PbCd₃S₂Se₂ [Cm] | DFT (PBEsol) | cell parameter a: 15.77 Å | b-axis lattice constant: 4.252 Å | lattice parameter c: 7.454 Å | crystal density: 5.579 g/cm3 | mean nearest-neighbour (NN) spacing: 2.607 Å | lattice angle β of the conventional cell: 114.1 °
GeSiO₄ [Cmmm], (001) biaxial strain, ε∥ = +2%, ε⊥ = 0 | DFT (PBEsol) | mean nearest-neighbour (NN) spacing: 1.836 Å | minimum first-shell coordination distance d_min of O: 1.812 Å | maximum first-shell bond length around oxygen: 1.979 Å
Ga4Se3S [P3m1] | PBE+D3(BJ) | calculated band gap: 0.93 eV
Li₂BiSbO₆ [R3], (0001) in-plane biaxial strain of -0.8% | DFT (PBEsol) | out-of-plane strain ε⊥ for the (0001) orientation: 0.308 %
wurtzite CdSe [P63mc] | PBE+D3 | lowest ω_opt(Γ) (< 0 if imaginary): 25.37 1/cm
Ga₂AlN₃ [I4̄m2] | DFT (PBEsol) | volume: 11.1 Å^3/atom
orthorhombic iridium monosilicide | AM05+SOC | DOS near EF (about ±0.2 eV): 0.405 states/eV per atom
Ga₄Al₂P₃As₃ [P3m1], uniaxial strain ∥ [112̄0]: +1%, transverse dimensions constant | GFN1-xTB (tight binding) | strain energy per atom: 0.754 meV per atom | uniaxial tensile stress (negative in compression): 1.079 GPa
w-boron nitride [P6₃mc], uniaxial [112̄0] strain of -0.8% | DFT (PBE) | cell parameter a: 2.551 Å | lattice parameter c: 4.226 Å | crystal density: 3.476 g/cm3 | mean nearest-neighbour (NN) spacing: 1.560 Å | minimum first-shell coordination distance d_min of N: 1.560 Å | maximum first-shell bond length around nitrogen: 1.583 Å; vs experimental value: unstrained BN (w-BN, P63mc): a = 2.55, c = 4.213 Å (298 K, X-ray structural analysis); unstrained BN (wurtzite, P63mc): density = 3.48 g/cm³ (300 K)
hafnium titanate [P3̄m1] | r2SCAN meta-GGA | directional harmonic mean hole mass ⟨1/mh*⟩⁻¹: 1.454 m₀
rocksalt gadolinium mononitride, at 8 GPa | DFT (PBEsol) (remark: without LO-TO splitting) | ω_max(Γ): 204 1/cm
scandium tantalate [Cmc2₁] | DFT (PBE) | calculated band gap: 3.48 eV
KAlRu₂O₆ [Imm2], (001) in-plane biaxial strain of -0.5% | r2SCAN meta-GGA | maximum first-shell bond length around potassium: 2.551 Å | out-of-plane strain ε⊥ for the (001) orientation: 0.444 %
PdNi3GeSi [Pmma], at 4.5 GPa | DFT (PBE) | cell parameter a: 4.967 Å | b-axis lattice constant: 3.679 Å | lattice parameter c: 8.078 Å | crystal density: 8.621 g/cm3 | mean nearest-neighbour (NN) spacing: 2.375 Å | minimum first-shell coordination distance d_min of Pd: 2.416 Å
BiSbSe₃ [R3m] | rVV10 | volume: 29.2 Å^3/atom
Pt4Tl2Bi3Br3, sheet, on the lattice of Pt4Tl2Bi3I3 | r2SCAN meta-GGA | calculated lowest direct bandgap: 1.400 eV
Sn₂GeSi [I2₁2₁2₁] | PET-OMat-S (machine-learned potential) | heat of formation: 0.09 eV per atom
HfTaSe₄, 2D sheet | DFT (PBE) | DOS near EF (about ±0.2 eV): 0.353 states/eV per atom
Sn₂CSiO₈ [C2], (100) in-plane biaxial strain of +3% | PBEsol+D3(BJ) (remark: doubtful) | directional harmonic mean hole mass ⟨1/mh*⟩⁻¹: 6.750 m₀
InSb [Pmmn], +1% biaxial strain in the (100) plane | MACE-MPA-0 (machine-learned potential) | strain energy per atom: 0.763 meV per atom | average in-plane stress (σxx + σyy)/2 (tensile > 0): 0.422 GPa
RuCo₂NiSi₈ [R3m], (0001) in-plane biaxial strain of +0.75% | DFT (PBE) | DOS near EF (about ±0.4 eV): 0.336 states/eV per atom | average in-plane stress (σxx + σyy)/2 (tensile > 0): 2.138 GPa
TiVGe₄ [F222] | DFT (PBEsol) | DOS near EF (about ±0.2 eV): 0.418 states/eV per atom
SiPBr [Ima2], same cell size and shape as SiPI | r2SCAN+D3(BJ) | calculated band gap: 1.46 eV
α-mercuric sulfide | DFT-LDA | calculated lowest direct bandgap: 0.698 eV; vs experimental value: band gap = 2.0 eV (hexagonal, 300 K)
fcc metallic rhodium | DFT (PBEsol) | volume: 13.6 Å^3/atom; vs experimental value: volume = 13.75 Å³/atom (diffraction)
bcc iron [Im3̄m] | AM05 | incompressibility: 213 GPa; vs experimental value: bulk modulus = 160 GPa (approximate value)
B1 scandium monoselenide, uniaxial [111] strain of +1.6% | DFT (PBEsol) | DOS near EF (about ±0.2 eV): 0.590 states/eV per atom | Fermi-surface average of vF: 6.635 10⁵ m/s | strain energy per atom: 1.077 meV per atom | uniaxial tensile stress (negative in compression): 1.083 GPa
pyrite-type ruthenium disulphide, relaxed from the pyrite structure | LDA (VWN) | calculated band gap: 0.66 eV; vs experimental value: band gap = 1.3 eV
TaPtSe4 [C2/c], +1.5% uniaxial strain along [010] | LAK | DOS near EF (about ±0.4 eV): 0.483 states/eV per atom
La2FeAlO6 [R-3] | MACE-MPA-0 (machine-learned potential) | volume: 11.9 Å^3/atom
WMo₂ [Fmmm], uniaxial [001] strain of +4.5% | EAM (force field) | volume: 16.1 Å^3/atom
MgCuPCl [P4/mmm] | PET-OMat-S (machine-learned potential) (remark: doubtful: the cell is unstable against strain in DFT) | elastic stiffness c11: 55.56 GPa | elastic stiffness c12: 80.06 GPa | elastic stiffness c13: 43.17 GPa | elastic stiffness c33: 185.8 GPa | elastic stiffness c44: 40.12 GPa